Computed values

ordered InBr0.5Cl0.5 in Pm / SevenNet-l3i5 (machine-learned potential) / highest zone-centre vibration of the computed cell: 123.8 cm⁻¹ / energy of mixing from InCl and InBr in the Cmcm structure: 3.545 meV/atom
SrYAgSSe2 in Cmcm / PET-MAD-S 1.6+D3(BJ) (machine-learned potential) / lowest optical phonon at the zone centre (negative if imaginary): 59.00 cm⁻¹ / mean lattice thermal conductivity at 300 K: 1.855 W/(m K) / mean lattice thermal conductivity at 300 K with a single isotope of each element: 1.867 W/(m K)
BaSr2CoSi2O8 in P-3m1 / MACE-MPA-0 (machine-learned potential) / elastic constant C44: 39.39 GPa / Poisson's ratio (Hill average): 0.308 / longitudinal speed of sound in a polycrystal: 5.683 km/s / transverse speed of sound in a polycrystal: 2.992 km/s / elastic Debye temperature: 416.5 K
HfTi2Al4 in I4/mmm / r²SCAN+rVV10 / density of states within about 0.2 eV of the Fermi level: 0.662 states/eV per atom
CrB-type scandium monosilicide, -3% uniaxial strain along [010], other dimensions held / HSE06 hybrid DFT (remark: without LO-TO splitting) / top optical phonon: 422 cm⁻¹
Sn2GePb5 in Pm / DFT (PBEsol) / shortest distance from Sn to its first shell of neighbours: 2.820 Å / longest distance from Sn to its first shell of neighbours: 2.949 Å
ordered In0.5Ga0.5BN2 in Amm2, +1.2% uniaxial strain along [010] / DD-RSH-CAM / computed smallest direct gap: 3.508 eV
AlBAs2 in P-4m2, +1.5% biaxial strain in the (001) plane / DFT (PBEsol) / energy relative to the unstrained cell: 4.208 meV/atom / mean in-plane stress, positive in tension: 2.459 GPa
rhombohedral lithium metaniobate in R3c, +0.5% biaxial strain in the (0001) plane / r²SCAN+rVV10 / energy relative to the unstrained cell: 0.386 meV/atom / mean in-plane stress, positive in tension: 1.173 GPa
MgMo2O4 in Fd-3m, at 9 GPa / r2SCAN meta-GGA / lattice constant a: 8.414 Å / density: 6.249 g/cm³ / mean distance to the nearest neighbour: 1.911 Å / shortest distance from Mo to its first shell of neighbours: 2.094 Å / longest distance from Mo to its first shell of neighbours: 2.094 Å / change in volume: -3.786 %
GeBiTe2Se in C2, +0.5% biaxial strain in the (001) plane / PET-OMat-S+D3(BJ) (machine-learned potential) / lowest optical phonon at the zone centre (negative if imaginary): 19.92 cm⁻¹
tellurium(IV) oxide in Fdd2, +4.5% shear strain between [100] and [010] / HSE06 hybrid DFT / computed smallest direct gap: 5.120 eV / energy relative to the unstrained cell: 11.27 meV/atom / shear stress: 4.914 GPa [measured: unstrained TeO2 (alpha-TeO2 (paratellurite), P41212): smallest direct gap 3.79 eV (powder, diffuse reflectance spectroscopy)]
Hf4CuC2S in P-6m2 / DFT (PBEsol) (remark: without LO-TO splitting) / top optical phonon: 585 cm⁻¹
Se5S3 in P1, at 8 GPa / HSE06+D3 / computed band gap: 1.4 eV
NbSnSSe3 in P3m1 / HSE06 hybrid DFT / computed band gap: 0.0 eV
KCa2InBr6 in R3 / MACE-MPA-0 (machine-learned potential) / lowest optical phonon at the zone centre (negative if imaginary): 39.10 cm⁻¹
CaLaNi in Cmcm / SevenNet-l3i5 (machine-learned potential) / bulk modulus: 35 GPa
MgScNiCu in F-43m / MACE-MPA-0 (machine-learned potential) (remark: without LO-TO splitting) / top optical phonon: 249 cm⁻¹
LaNiAuGa in R3m / HSE06 hybrid DFT / energy of formation: -0.6 eV per atom
Pb3Mg2Se2Te3 in Imm2 / r2SCAN meta-GGA / lowest optical phonon at the zone centre (negative if imaginary): -120.3 cm⁻¹
TaW3 in P4/mmm / r2SCAN meta-GGA / density of states within about 0.2 eV of the Fermi level: 0.355 states/eV per atom / mean Fermi velocity: 7.825 10⁵ m/s / Drude plasma energy (mean over directions): 6.938 eV / Drude plasma energy (in the basal plane): 6.965 eV / Drude plasma energy (along c): 6.883 eV / resistivity times mean free path, ρλ (mean over directions): 9.963 10⁻¹⁶ Ω m²
MgCaSe2 in R3m / PET-OMat-S (machine-learned potential) / elastic constant C44: 2.52 GPa / Poisson's ratio (Hill average): 0.423
Ba2SrPbPt2O6 in Cm, +0.8% biaxial strain in the (010) plane / r2SCAN meta-GGA / energy relative to the unstrained cell: 1.228 meV/atom / mean in-plane stress, positive in tension: 1.449 GPa
Mg3TaN3 in Cmcm / DFT (PBEsol) / computed band gap: 0.0 eV